SevenNet-l3i5 (machine-learned potential) predicts that Ni₂TlS₂ (I4/mmm) has a V/N of 19.0 Å³ per atom. In the lab, Ni2TlS2 (I4/mmm) shows a volume of 18.36 Å³/atom (diffraction).

PBE gives AlIn₃Sb₂As₂ (Cmm2) a V/N of 31.1 Å³ per atom.

SevenNet-0 (machine-learned potential) gives InGa₃Al₂As₂N₄ (Cm) a V/N of 15.3 Å³ per atom.

SevenNet-0 (machine-learned potential) predicts that Cs3P2Br4Cl5 (P1) has a V/N of 36.8 Å³ per atom.

MACE-MPA-0 (machine-learned potential) gives W3GeSi5 (C2) a V/N of 13.7 Å³ per atom.

PBE predicts that NbVP₂ (Imm2) has a V/N of 14.7 Å³ per atom.

PET-MAD-S 1.6 (machine-learned potential) predicts that CsKCl₂ (P4/mmm) has a V/N of 37.9 Å³ per atom.

PBEsol predicts that In₂AlP₂As (Cm) has a V/N of 24.9 Å³ per atom.

PET-MAD-S 1.6+D3(BJ) (machine-learned potential) predicts that SiSSe (P3m1) has a V/N of 19.6 Å³ per atom.

PBE+D3(BJ) gives monoclinic GaTe a V/N of 29.5 Å³ per atom. In the lab, it shows a volume of 29.94 Å³/atom (diffraction).

MACE-MPA-0 (machine-learned potential) gives MnFePdNi₅ (Amm2) a V/N of 12.0 Å³ per atom.

LDA predicts that AlGaAs₂ (Cm) (remark: doubtful) has a V/N of 22.3 Å³ per atom.

PET-OMat-S (machine-learned potential) gives rock-salt NaH a V/N of 14.1 Å³ per atom. As measured, it has a volume of 14.53 Å³/atom (diffraction).

CHGNet 0.3.0 (machine-learned potential) predicts that MoTaO₄ (P4̄2₁m) (remark: doubtful: it relaxed to a cell whose proportions differ from the given one's by over 8%) has a V/N of 12.5 Å³ per atom.

SevenNet-0 (machine-learned potential) predicts that KLi₄TaO₅ (P1̄) has a V/N of 11.3 Å³ per atom.

LDA predicts that SiGe₃S₄Se₄ (P1) has a V/N of 23.5 Å³ per atom.

PBEsol gives alpha-ZrSi (Pnma) a V/N of 17.3 Å³ per atom. Measurements on it find a volume of 17.41 Å³/atom (diffraction).

SevenNet-l3i5 (machine-learned potential) predicts that InAlPSb (R3m) has a V/N of 27.7 Å³ per atom.

RPBE predicts that Hg2Mg3S4Se (R3m) has a V/N of 26.6 Å³ per atom.

PET-OMat-S (machine-learned potential) predicts that CoNiPtSi₆ (Imm2) has a V/N of 14.0 Å³ per atom.

PBEsol predicts that InGa₄Al₃Sb₈ (Pm) has a V/N of 29.5 Å³ per atom.

PBEsol predicts that C54 TiSi2 (Fddd) has a V/N of 13.8 Å³ per atom. Measurements on it find a volume of 14.14 Å³/atom (diffraction).

MACE-MPA-0 (machine-learned potential) gives YAl3PN3 (Cm) a V/N of 14.1 Å³ per atom.

PBEsol predicts that TiBi₂AlO₆ (R3̄) has a V/N of 11.4 Å³ per atom.